Computed values

Within SCAN, rock-salt cesium fluoride in Fm-3m, #225 is found to have a shear modulus (Hill average) of 11.42 GPa, a Young's modulus (Hill average) of 30.13 GPa, an elastic constant C11 of 56.17 GPa, an elastic constant C12 of 13.55 GPa and an elastic constant C44 of 7.32 GPa. In the lab, CsF (Fm-3m) shows a shear modulus of 9.61 GPa (NaCl structure, polycrystal, 298 K, Voigt-Reuss-Hill average of single-crystal constants, from single-crystal elastic constants), a Young's modulus of 25.41 GPa (NaCl structure, polycrystal, 298 K, Voigt-Reuss-Hill average of single-crystal constants, from single-crystal elastic constants), a C11 of 50.8 GPa (300 K), a C12 of 13.8 GPa (NaCl structure, single crystal, 298 K, adiabatic, ultrasonic) and a C44 of 7.03 GPa (NaCl structure). CuPt-ordered In0.5Ga0.5As was studied in DFT (PBEsol), where its shear modulus (Hill average) equals 32.11 GPa, its Young's modulus (Hill average) equals 81.81 GPa, its elastic constant C11 equals 106.7 GPa, its elastic constant C12 equals 38.35 GPa, its elastic constant C13 equals 32.96 GPa and its elastic constant C33 equals 121.0 GPa. Al2 In1 N4 Sc1 in R3m, #160 was studied in PET-OMat-S (machine-learned potential), where its shear modulus (Hill average) equals 126.4 GPa, its Young's modulus (Hill average) equals 315.3 GPa, its elastic constant C11 equals 405.0 GPa, its elastic constant C12 equals 135.8 GPa, its elastic constant C13 equals 79.41 GPa and its elastic constant C33 equals 474.3 GPa. In2 N1 P1 in P-4m2, #115 was studied in DFT (PBEsol), where its shear modulus (Hill average) equals 35.27 GPa, its Young's modulus (Hill average) equals 93.79 GPa, its elastic constant C11 equals 151.9 GPa, its elastic constant C12 equals 50.81 GPa, its elastic constant C13 equals 75.68 GPa and its elastic constant C33 equals 118.0 GPa. Within PET-OMAD-S (machine-learned potential), LiPt2 in Fd-3m is found to have a shear modulus (Hill average) of 81.13 GPa, a Young's modulus (Hill average) of 207.5 GPa, an elastic constant C11 of 230.8 GPa, an elastic constant C12 of 119.3 GPa, an elastic constant C44 of 104.3 GPa and a Poisson's ratio (Hill average) of 0.279. Within DFT (PBEsol), zinc-blende LiI in F-43m is found to have a shear modulus (Hill average) of 4.62 GPa, a Young's modulus (Hill average) of 12.66 GPa, an energy relative to the rocksalt structure of 11.41 meV/atom, a Poisson's ratio (Hill average) of 0.369 and a longitudinal speed of sound in a polycrystal of 2.521 km/s. As measured, LiI (Fm-3m) has a longitudinal speed of sound of 2.846 km/s (isotropic speed). As measured, LiI (NaCl structure, Fm-3m) has a shear modulus of 10.89 GPa (polycrystal, 298 K, Voigt-Reuss-Hill average of single-crystal constants, from single-crystal elastic constants), a Young's modulus of 27.45 GPa (polycrystal, 298 K, Voigt-Reuss-Hill average of single-crystal constants, from single-crystal elastic constants) and a Poisson's ratio of 0.262 (polycrystal, 298 K, Voigt-Reuss-Hill average of single-crystal constants, from single-crystal elastic constants). Within PET-OMat-S (machine-learned potential), Co1 Cu1 In2 in Fm-3m, #225 is found to have a shear modulus (Hill average) of 26.20 GPa, a Young's modulus (Hill average) of 72.37 GPa, an elastic constant C11 of 114.3 GPa, an elastic constant C12 of 94.86 GPa, an elastic constant C44 of 49.62 GPa and a Poisson's ratio (Hill average) of 0.381. B1 calcium sulfide (P = 4 GPa) was studied in DFT (PBEsol), where its shear modulus (Hill average) equals 47.48 GPa, its Young's modulus (Hill average) equals 118.4 GPa, its elastic constant C11 equals 179.7 GPa, its elastic constant C12 equals 26.99 GPa and its elastic constant C44 equals 34.21 GPa. Within DFT (PBEsol), ordered Sn0.25Si0.75 in Fmm2, #42 is found to have a shear modulus (Hill average) of 34.38 GPa, a Young's modulus (Hill average) of 88.50 GPa, a Poisson's ratio (Hill average) of 0.287, a Vickers hardness (empirical estimate) of 5.192 GPa, a longitudinal speed of sound in a polycrystal of 5.785 km/s and a transverse speed of sound in a polycrystal of 3.162 km/s. K3 Mg4 Na1 Sb4 in I4mm, #107 was studied in PET-OMAD-S (machine-learned potential), where its shear modulus (Hill average) equals 13.99 GPa, its Young's modulus (Hill average) equals 35.08 GPa, its highest zone-centre vibration of the computed cell equals 271.4 cm⁻¹, its energy of mixing from NaMgSb and KMgSb in the P4/nmm structure equals 6.457 meV/atom, its Poisson's ratio (Hill average) equals 0.253 and its longitudinal speed of sound in a polycrystal equals 3.571 km/s. Re2 Ta1 in P-3m1, #164 was studied in PET-OMat-S (machine-learned potential), where its shear modulus (Hill average) equals 120.3 GPa, its Young's modulus (Hill average) equals 316.4 GPa, its elastic constant C11 equals 457.2 GPa, its elastic constant C12 equals 220.3 GPa, its elastic constant C13 equals 194.5 GPa and its elastic constant C33 equals 431.9 GPa. rock-salt LaAs in Fm-3m was studied in MACE-MPA-0 (machine-learned potential), where its shear modulus (Hill average) equals 42.79 GPa, its Young's modulus (Hill average) equals 104.4 GPa, its elastic constant C11 equals 145.5 GPa, its elastic constant C12 equals 20.31 GPa, its elastic constant C44 equals 33.03 GPa and its Poisson's ratio (Hill average) equals 0.220. Within DFT (PBEsol), In1 N3 Sc2 in I4/mmm, #139 (ε_[001] = +1.2%, uniaxial) is found to have a shear modulus (Hill average) of 130.1 GPa, a Young's modulus (Hill average) of 318.8 GPa, an elastic constant C11 of 408.5 GPa, an elastic constant C12 of 86.68 GPa and an elastic constant C13 of 116.0 GPa. Within PET-OMat-S (machine-learned potential), ordered InP0.5Sb0.5 in R-3m, #166 is found to have a shear modulus (Hill average) of 18.59 GPa, a Young's modulus (Hill average) of 49.62 GPa, an elastic constant C11 of 81.94 GPa, an elastic constant C12 of 37.58 GPa, an elastic constant C13 of 36.62 GPa and an elastic constant C33 of 66.85 GPa. Within PBE+D3(BJ), berndtite (tin disulfide) in P-3m1, #164 ((0001)-plane biaxial strain: +0.75%) is found to have a shear modulus (Hill average) of 23.18 GPa, a Young's modulus (Hill average) of 57.04 GPa, an elastic constant C11 of 120.9 GPa, an elastic constant C12 of 31.04 GPa and an elastic constant C13 of 14.46 GPa. Within MACE-MPA-0 (machine-learned potential), TiTaW2 in P4mm is found to have a shear modulus (Hill average) of 73.81 GPa, a Young's modulus (Hill average) of 195.7 GPa, an elastic constant C11 of 359.6 GPa, an elastic constant C12 of 143.2 GPa, an elastic constant C13 of 122.2 GPa and an elastic constant C33 of 233.5 GPa. C3 Nb2 Ti1 in P-3m1, #164 was studied in SevenNet-0 (machine-learned potential), where its shear modulus (Hill average) equals 131.3 GPa, its Young's modulus (Hill average) equals 341.0 GPa, its elastic constant C11 equals 450.4 GPa, its elastic constant C12 equals 184.8 GPa, its elastic constant C13 equals 214.8 GPa and its elastic constant C33 equals 403.1 GPa. Within PET-OMAD-S (machine-learned potential), C1 N2 V1 Zr2 in P3m1, #156 is found to have a shear modulus (Hill average) of 147.9 GPa, a Young's modulus (Hill average) of 370.5 GPa, an elastic constant C11 of 425.2 GPa, an elastic constant C12 of 140.6 GPa, an elastic constant C13 of 175.8 GPa and an elastic constant C33 of 409.4 GPa. Within DFT (PBEsol), ordered Sr0.5Ca0.5Te in P4/mmm, #123 is found to have a shear modulus (Hill average) of 23.40 GPa, a Young's modulus (Hill average) of 58.25 GPa, a highest zone-centre vibration of the computed cell of 146.9 cm⁻¹, an energy of mixing from SrTe and CaTe in the Fm-3m structure of 20.42 meV/atom, a Poisson's ratio (Hill average) of 0.244 and a longitudinal speed of sound in a polycrystal of 3.830 km/s. As1 Be1 Li1 in P4/nmm, #129 was studied in DFT (PBEsol), where its shear modulus (Hill average) equals 36.83 GPa, its Young's modulus (Hill average) equals 90.78 GPa, its elastic constant C11 equals 158.9 GPa, its elastic constant C12 equals 5.99 GPa and its elastic constant C13 equals 21.91 GPa. Within PET-OMAD-S (machine-learned potential), pretulite (scandium phosphate) is found to have a shear modulus (Hill average) of 83.71 GPa, a Young's modulus (Hill average) of 213.4 GPa, an elastic constant C11 of 274.5 GPa, an elastic constant C12 of 39.87 GPa, an elastic constant C13 of 114.0 GPa and an elastic constant C33 of 392.1 GPa. ordered AlP0.5Sb0.5 in P-4m2, #115 (ε_[100] = +1%, uniaxial) was studied in DFT (PBEsol), where its shear modulus (Hill average) equals 35.94 GPa, its Young's modulus (Hill average) equals 91.26 GPa, its energy relative to the unstrained cell equals 0.734 meV/atom, its uniaxial stress, positive in tension equals 0.962 GPa and its Poisson's ratio (Hill average) equals 0.270. Cd1 Cl4 Tl2 in I4/mmm, #139 was studied in vdW-DF2, where its shear modulus (Hill average) equals 5.68 GPa, its Young's modulus (Hill average) equals 15.72 GPa, its elastic constant C11 equals 38.43 GPa, its elastic constant C12 equals 10.08 GPa and its elastic constant C13 equals 16.67 GPa. Within DFT (PBEsol), Be3CdTe4 in P-43m is found to have a shear modulus (Hill average) of 28.12 GPa, a Young's modulus (Hill average) of 72.00 GPa, a highest zone-centre vibration of the computed cell of 478.1 cm⁻¹, an energy of mixing from CdTe and BeTe in the F-43m structure of 59.22 meV/atom, a Poisson's ratio (Hill average) of 0.280 and a longitudinal speed of sound in a polycrystal of 4.128 km/s.